Calculated properties

Al2Ga2TiO8 in C2/m, No. 12 by hybrid DFT (HSE06) -> formation enthalpy -2.69 eV atom⁻¹
MgCdSSe in Pmm2, at 0.5 GPa by DFT (r2SCAN) -> longest center-to-vertex distance in the Mg coordination polyhedron 2.551 Å, ΔV/V -0.872 %
MgZnO2 in C2/m, No. 12, pressurized to 10 GPa by DFT (r2SCAN) -> lattice parameter a 9.781 Å, b-axis length 2.948 Å, lattice parameter c 5.101 Å, mass density 5.580 g/cm^3, average nearest-neighbor distance 2.072 Å, d_min(Zn–first shell) 2.093 Å
AuFe2Zn in P4/mmm by hybrid DFT (HSE06) -> average DOS within approximately ±0.2 eV of the Fermi level 0.320 states/eV per atom, spin polarization around the Fermi energy -28.40 %, arithmetic mean of the Voigt and Reuss shear moduli 55.94 GPa, VRH-averaged elastic modulus E 146.2 GPa, single-crystal elastic constant C11 177.8 GPa, single-crystal elastic constant C12 135.0 GPa
VZrCrRu in P4mm, No. 99, constrained to the TaZrCrRu lattice by WC -> average DOS within approximately ±0.2 eV of the Fermi level 0.781 states/eV per atom, average Fermi velocity 3.263 10⁵ m/s, spin polarization around the Fermi energy -39.95 %, maximum atom-resolved spin moment 1.158 μ_B
In4PSb3 in P-4m2, No. 115 by DFT-PBEsol -> formation enthalpy -0.07 eV atom⁻¹
Pt4SeS3 in I-42m, No. 121 by DFT (r2SCAN) -> maximum zone-centre vibrational frequency of the computational cell 442.3 1/cm, ΔE_mix vs. P42/mmc PtS and P42/mmc PtSe 16.22 meV/atom
Ti3C2N in P-3m1, No. 164, +2.4% [1-100] uniaxial strain, lateral dimensions fixed by GFN1-xTB (tight binding) -> energy difference ΔE with respect to the unstrained lattice 7.409 meV/atom, σ_uniaxial (tensile > 0) 9.557 GPa
Y4P3Se in I4/mmm, No. 139 by SevenNet-0 (machine-learned potential) (remark: without LO-TO splitting) -> maximum zone-center phonon frequency (no LO-TO splitting) 304 1/cm
L21 TiNi2Sn by DFT-PBEsol (remark: without LO-TO splitting) -> maximum zone-center phonon frequency (no LO-TO splitting) 216 1/cm
ZrPd2Ga in Fm-3m, No. 225 by DFT (r2SCAN) -> volume per atom 16.5 Å3/atom
BaLu2Se4 in Fd-3m, No. 227 by MACE-MPA-0 (machine-learned potential) -> single-crystal elastic constant C11 38.43 GPa, single-crystal elastic constant C12 46.30 GPa, single-crystal elastic constant C44 3.43 GPa
IrNiSn4 in R-3m, No. 166 by hybrid DFT (HSE06) -> average DOS within approximately ±0.2 eV of the Fermi level 0.297 states/eV per atom
half-Heusler ScPtSb in F-43m, No. 216, under biaxial strain of -2% in the (110) plane by DFT-PBEsol (remark: without LO-TO splitting) -> maximum zone-center phonon frequency (no LO-TO splitting) 247 1/cm
YPt2Li in I4/mmm, No. 139 by DFT (LDA) -> average DOS within approximately ±0.2 eV of the Fermi level 0.418 states/eV per atom, average Fermi velocity 6.047 10⁵ m/s
Au2POF5 in Imm2, No. 44, constrained to the Ag2POF5 lattice by DFT-PBEsol -> minimum optical phonon frequency ω_min at the Γ point (imaginary modes negative) -112.7 1/cm
Mn3CdTe4 in P-43m, No. 215 by hybrid DFT (HSE06) (remark: not the ground state) -> magnetization M 1.88 μ_B/atom
Mg3ZnGe2O8 in R-3m by SevenNet-l3i5 (machine-learned potential) -> arithmetic mean of the Voigt and Reuss shear moduli 84.78 GPa, VRH-averaged elastic modulus E 216.0 GPa, maximum zone-centre vibrational frequency of the computational cell 707.7 1/cm, ΔE_mix vs. Fd-3m Mg2GeO4 and Fd-3m Zn2GeO4 -2.361 meV/atom, Poisson's ratio νH in the Hill approximation 0.274, longitudinal wave velocity of the polycrystalline aggregate 7.650 km s⁻¹
Zr3Cu4Ga2 in P-62m, No. 189 by DFT-PBEsol -> intrinsic resistivity at 300 K 56.2 μΩ-cm
ScHfZr2N in P4/mmm, No. 123 by mBEEF -> average DOS within approximately ±0.2 eV of the Fermi level 0.898 states/eV per atom
ZnHgSe2 in Cmmm, No. 65 by Stillinger-Weber (force field) -> volume per atom 27.6 Å3/atom
Cu3Au-type Pt3Pb by PET-OMat-S (machine-learned potential) -> formation enthalpy -0.08 eV atom⁻¹
rhombohedral BiFeO3 in R3c, No. 161, under biaxial strain of +1% in the (10-10) plane by hybrid DFT (HSE06) -> lattice parameter c 14.12 Å, mass density 8.179 g/cm^3, average nearest-neighbor distance 1.995 Å, d_min(O–first shell) 1.940 Å, longest center-to-vertex distance in the O coordination polyhedron 2.617 Å, out-of-plane strain normal to (10-10) -0.799 %; vs measured: unstrained BiFeO3 (R3c): a = 5.578, c = 13.865 Å (powder XRD), density 8.31 g/cm³ (polycrystal, pycnometer)
Ta5Rh in P4/mmm, -2% biaxial strain in the (001) plane by DFT-PBEsol -> minimum optical phonon frequency ω_min at the Γ point (imaginary modes negative) 78.06 1/cm
Sr3Sc4O9 in R-3, No. 148 by DFT-PBEsol -> minimum optical phonon frequency ω_min at the Γ point (imaginary modes negative) -130.8 1/cm, direction-averaged optical dielectric constant 4.397, long-wavelength index of refraction (isotropic average) 2.097, extraordinary minus ordinary refractive index 0.056
BaSrCuAg in F-43m, No. 216 by WC -> average DOS within approximately ±0.2 eV of the Fermi level 0.720 states/eV per atom, average Fermi velocity 5.046 10⁵ m/s
Mo2AlNi in Cmmm, No. 65 by DFT (LDA) -> average Fermi velocity 3.254 10⁵ m/s, maximum atom-resolved spin moment 0.000 μ_B
IrPtGe in P-62m, No. 189 by DFT-PBEsol -> formation enthalpy -0.15 eV atom⁻¹
LiTiRhGe in F-43m, No. 216 by DFT-PBEsol -> calculated VBM–CBM gap 1.10 eV
Ag2InGa in P4/mmm, No. 123, constrained to the Mg2InGa lattice by rVV10 -> calculated VBM–CBM gap 0.00 eV
rutile HfO2 in P42/mnm by r2SCAN+rVV10 -> volume per atom 12.5 Å3/atom; vs measured: HfO2 (P21/c): volume 11.53 Å³/atom (diffraction)
C2INO in P-1, No. 2, pressurized to 2 GPa by r2SCAN0 -> calculated smallest direct gap 3.650 eV